Computed values

We ran HSE06 on RbLi3O2 [C2/m] and found that its calculated energy band gap is 4.66 eV. We ran r2SCAN on LiBF4 [I-42m] and found that its calculated energy band gap is 9.71 eV. When LaHgI$_{5}$ [#8] is calculated with HSE06+D3, the calculated energy band gap is 2.15 eV. When NO$_{2}$Cl (nitryl chloride) [#4] is calculated with HSE06, the calculated energy band gap is 4.75 eV. When K$_{2}$CaZrO$_{4}$ [#12] is calculated with HSE06, the calculated energy band gap is 4.96 eV. When KHfTiN$_{3}$ [#63] is calculated with HSE06, the calculated energy band gap is 2.14 eV. We ran r2SCAN+rVV10 on AlI3 [P21/c] and found that its calculated energy band gap is 3.56 eV. We ran PBEsol on Ba$_{4}$Mo$_{5}$O$_{15}$ [#83] and found that its calculated energy band gap is 0.00 eV. We ran HSE06 on Lu2CdO2Br4 [P-3m1] and found that its calculated energy band gap is 4.45 eV. When NiHfS2 [P63mc] is calculated with r2SCAN+rVV10, the calculated energy band gap is 0.18 eV. When NaPbF$_{3}$ [#182] is calculated with PBEsol, the calculated energy band gap is 3.76 eV. When AgAlS$_{2}$ (silver aluminum sulfide) [#160] is calculated with r2SCAN+rVV10, the calculated energy band gap is 2.18 eV. Measurements on AgAlS2 (I-42d) find a band gap of 3.13 eV (single crystal, room-temperature gap). When Cs$_{3}$BAs$_{2}$ [#15] is calculated with HSE06, the calculated energy band gap is 2.29 eV. In the lab, Cs3BAs2 (monoclinic) shows a band gap of 1.8 eV (single crystal). We ran HSE06 with spin-orbit coupling on SrZrN$_{2}$ [#166] and found that its calculated energy band gap is 1.14 eV. When AgAlGeTe4 [I-4] is calculated with HSE06, the calculated energy band gap is 1.12 eV. When CsNa2TaO4 [P3121] is calculated with HSE06, the calculated energy band gap is 5.27 eV. When double perovskite cesium sodium indium chloride is calculated with HSE06, the calculated energy band gap is 4.57 eV. Experiment gives Cs2NaInCl6 (Fm-3m) an optical gap of 4.9 eV (powder, UV-vis absorption). We ran DD-r2SCANH with spin-orbit coupling on Cs$_{2}$NaBiCl$_{6}$ (cesium sodium bismuth chloride) [#225] and found that its calculated energy band gap is 5.17 eV. Experimentally, it has an optical gap of 3.1 eV (powder, diffuse reflectance). When CaMgZr2N4 [P2/m] is calculated with DD-r2SCANH with spin-orbit coupling, the calculated energy band gap is 1.79 eV. We ran r2SCAN on CoAlO$_{3}$ [#161] and found that its calculated energy band gap is 1.69 eV. When Cs$_{2}$CuNbTe$_{4}$ [#70] is calculated with DD-r2SCANH with spin-orbit coupling, the calculated energy band gap is 2.13 eV. We ran HSE06 on Tl$_{4}$PbTe$_{3}$ [#140] and found that its calculated energy band gap is 0.37 eV. Experiment gives it a band gap of 0.19 eV (tetragonal, single crystal, ellipsometry / UV-vis diffuse reflectance). When Hg(CN)2 [I-42d] is calculated with HSE06, the calculated energy band gap is 5.98 eV. When ZnCl2 [Pna21] is calculated with HSE06, the calculated energy band gap is 5.59 eV.